crystal, space group, case, method, remark, computed bandgap energy [eV], measured
Ba₂LaRuO₆, #148, ε_biax = -0.75% in the (0001) plane, HSE06, not the ground state, 2.23, -
HfSnS₄, #82, -, B1WC, -, 2.54, -
L21 HfPd₂In, -, -, LDA, -, 0.00, "band gap 0 eV (Heusler, a metal, no gap)"
InAl2N3, I-4m2, -, HSE06, -, 2.96, -
MgThI₄Br₂, #12, -, HSE06+D3(BJ), -, 3.56, -
NaAlSnTe₂Se₂, #5, -, HSE06, -, 2.39, -
InSn, #123, "+2% [100] uniaxial strain, lateral dimensions fixed", PBEsol, -, 0.00, "unstrained InSn (phase not stated): band gap 0 eV (a metal, no gap)"
NaAg₂GaCl₆, #146, -, RS-DDH, -, 4.64, -
PbB₂HfSe₆, #148, -, r2SCAN+rVV10, -, 1.34, -
ScInN2, P3m1, -, r2SCAN, -, 1.79, -
AlFeO3, Amm2, -, HSE06, not the ground state; doubtful, 2.23, -
A15 Ta₃Si, -, -, optB88-vdW, -, 0.00, "band gap 0 eV (A15, a metal, no gap)"
Ta₇Cr, #65, -, HSE06, -, 0.00, -
Ba₂LuBiO₆, #225, -, r2SCAN0, -, 4.51, -
WNbS₂Te₂, #8, -, OFR2, -, 0.00, -
Sr₂BiI, #166, -, HSE06, -, 1.57, -
In₂Al₂P₃As, #160, -, SCAN, -, 1.24, -
CsKNb₂O₆, #160, -, HSE12s, -, 4.40, -
CuZr₂N, #160, -, HSE06, -, 0.00, -
L12 TiPd₃, -, ε_biax = +1% in the (001) plane, WC, -, 0.00, -
N, C2221, at 1 GPa, DD-RSH-CAM, -, 14.62, "N2 (Pa-3): optical gap 8.5 eV (film, 6 K, VUV absorption)"
Pb₄SnTe₅, #166, ε_biax = -3% in the (0001) plane, r2SCAN, -, 0.24, "Pb0.8Sn0.2Te (alloy, Fm-3m): band gap 0.21 eV (300 K, p-type, electrolyte contact, near-surface region, capacitance-voltage extrapolation)"
RuGaGe, F-43m, -, HISS, -, 0.00, -
K₂Li₂SnSe₄, #12, -, HSE06, -, 1.16, -